Calculated properties

Cl6 Cu1 Mn1 Na2 (P2_1/c) by r2SCAN+rVV10 => enthalpy of formation -1.59 eV/atom
Co2 Lu1 (I4_1/amd) by r2SCAN => mass per unit volume 11.05 g/cm^3, E_compound − E_competing phases -26 meV atom⁻¹, cohesive energy Ec 4.80 eV/atom, density of states at the Fermi energy 1.11 per eV per atom
La1 Na1 O2 (I4_1/amd) by r2SCAN+rVV10 => enthalpy of formation -2.92 eV/atom
Co2 Cs2 Mg1 Se4 (P4_2/nnm) by r2SCAN+rVV10 => mass per unit volume 4.86 g/cm^3, E_compound − E_competing phases 51 meV atom⁻¹, cohesive energy Ec 3.64 eV/atom
Eu2 O4 Si1 (Cmcm) by r2SCAN => mass per unit volume 6.34 g/cm^3, cohesive energy Ec 6.08 eV/atom, density of states at the Fermi energy 0.05 per eV per atom; vs observed: Eu2 O4 Si1 (monoclinic, P21/c): density 6.67 g/cm³ (single crystal, 293 K)
K4 Mn6 Na1 Sb6 (I4/mmm) by PBE => magnetization M 0.00 μ_B/atom
Gd1 In2 Pt1 (Cmcm) by r2SCAN => mass per unit volume 10.85 g/cm^3, E_compound − E_competing phases 0 meV atom⁻¹, cohesive energy Ec 4.48 eV/atom, density of states at the Fermi energy 0.40 per eV per atom
half-Heusler LiMgSb by r2SCAN+rVV10 => volume per atom 24.1 Å3/atom
double perovskite Ba2CoWO6 by r2SCAN+U => volume per atom 13.4 Å3/atom; vs observed: volume 13.33 Å³/atom (diffraction)
Ag1 As1 H4 S4 (C2) by r2SCAN => mass per unit volume 2.85 g/cm^3, E_compound − E_competing phases 65 meV atom⁻¹, cohesive energy Ec 2.80 eV/atom
ordered K0.25Na0.75Si (Cc) by HSE06 => theoretical band gap 1.67 eV
(P4N4Br8)(BrCl)2 (P-1) by r2SCAN+D4 => enthalpy of formation -0.34 eV/atom
Cr1 F6 Ru1 (R-3) by r2SCAN+U => volume per atom 11.9 Å3/atom
Cs1 Cu1 Hf1 Te3 (Cmcm) by PBE => magnetization M 0.00 μ_B/atom
Dy1 Rb1 S2 (R-3m) by HSE06 (remark: 4f levels left out) => theoretical direct band gap 3.83 eV
Al3 B1 H16 Li4 (I-4) by r2SCAN => magnetization M 0.00 μ_B/atom
Rb2O (P4/nmm) by HSE06 => theoretical direct band gap 2.78 eV
Cu1 Mg1 Pd1 (Pnma) by r2SCAN => enthalpy of formation -0.37 eV/atom
Ce1 Co1 Zn1 (P-62m) by PBE => mass per unit volume 8.18 g/cm^3, cohesive energy Ec 3.77 eV/atom, density of states at the Fermi energy 1.52 per eV per atom
B1 Be1 Ca1 (P6_3/mmc) by r2SCAN => mass per unit volume 2.23 g/cm^3, E_compound − E_competing phases 424 meV atom⁻¹, cohesive energy Ec 3.83 eV/atom, density of states at the Fermi energy 0.59 per eV per atom
B8 Be4 Te3 Ti9 (P-62m) by r2SCAN => magnetization M 0.00 μ_B/atom
Mn3Ni8Al5 (Pm-3m) by r2SCAN => magnetization M 0.89 μ_B/atom
B1 Ni1 O3 (R-3) by r2SCAN+U => enthalpy of formation -1.77 eV/atom
YAB (YAl3(BO3)4) (R32) by r2SCAN => magnetization M 0.00 μ_B/atom
N1 O2 Os1 Sr1 (Ima2) by r2SCAN => enthalpy of formation -1.51 eV/atom
Sr2NiH2O2 (I4/mmm) by r2SCAN => largest local moment 1.13 μ_B, magnetization 0.00 T, magnetic energy difference ΔE = E_other − EFM (lowest-energy other order) -273 meV per magnetic atom
Bi1 O4 Ta1 (Pnc2) by r2SCANh => magnetization M 0.00 μ_B/atom
Ce1 N1 P1 Zn1 (R-3m) by HSE06 => theoretical direct band gap 1.27 eV
Co1 Np1 Si2 (Cmcm) by PBE => magnetization M 0.00 μ_B/atom
BaAg2 (Fd-3m) by PBE => enthalpy of formation -0.18 eV/atom
Hf2GeO6 (C2/c) by PBE => enthalpy of formation -2.77 eV/atom
Ga8 Mn1 Sc2 (P4/mmm) by r2SCAN => theoretical band gap 0.00 eV